| Compound | Space group | Case | lab value | Functional | Result |
|---|---|---|---|---|---|
| AlGa5B2N8 | P3m1, trigonal | at 12 GPa | - | mBJ | calculated smallest direct gap 3.841 eV |
| Cd5Hg2STe6 | Cm | +2.4% biaxial strain in the (001) plane, other dimensions held | - | GW (G₀W₀@r2SCAN) | calculated smallest direct gap 0.813 eV |
| InCu3SrS4 | Ama2, orthorhombic | - | - | PBEsol | calculated smallest direct gap 0.831 eV |
| NaIn4I5 | R-3m | +3.6% biaxial strain in the (0001) plane, other dimensions held | - | PBE0 | calculated smallest direct gap 2.936 eV |
| RhTeCl | C2/m, monoclinic | +3.6% shear strain between [001] and [010] | unstrained RhTeCl (C2/m): band gap 0.7 eV (295 K, transmission EELS excitation onset) | HSE06+D3 | calculated smallest direct gap 1.789 eV; hole mass (harmonic mean over directions) 1.441 m_e; energy relative to the unstrained cell 3.028 meV/atom; shear stress 1.153 GPa |
| SiS2 | P6322 | - | - | LDA | calculated smallest direct gap 1.716 eV |
| C14H24Si2 | C2/m, monoclinic | - | - | mTASK | calculated smallest direct gap 6.043 eV |
| HgBr | I4/mmm | on the lattice of HgCl | - | HSEsol | calculated smallest direct gap 3.399 eV; hole mass (harmonic mean over directions) 0.850 m_e |
| Ni2Pt3Ti5Ge5 | C2, monoclinic | at 10 GPa | - | HSE06 | calculated smallest direct gap 1.306 eV |
| Ti2HfGeO8 | Cmmm, orthorhombic | on the lattice of HfSn2GeO8 | - | DD-PBE0 | calculated smallest direct gap 3.064 eV |
| ramsdellite-type TiO2 | - | - | TiO2 (anatase, I41/amd): smallest direct gap 3.98 eV (experiment quoted from earlier work) | HSE06 | calculated smallest direct gap 4.270 eV |
| ZnAu2SiS4 | I-4, tetragonal | - | - | DD-RSH-CAM | calculated smallest direct gap 1.889 eV |
| Zr2N2O | I4/mmm | +3% biaxial strain in the (100) plane | - | evGW0@r2SCAN | calculated smallest direct gap 3.127 eV |
| HfTi7O16 | P1 | -2% uniaxial strain along [001] | - | HSEsol | calculated smallest direct gap 3.823 eV |
| MoLi2Te4 | I-42m, tetragonal | at 1 GPa | - | r2SCAN+rVV10 | calculated smallest direct gap 0.703 eV |
| Lu2SSe2 | Immm, orthorhombic | - | - | SCAN | calculated smallest direct gap 1.795 eV |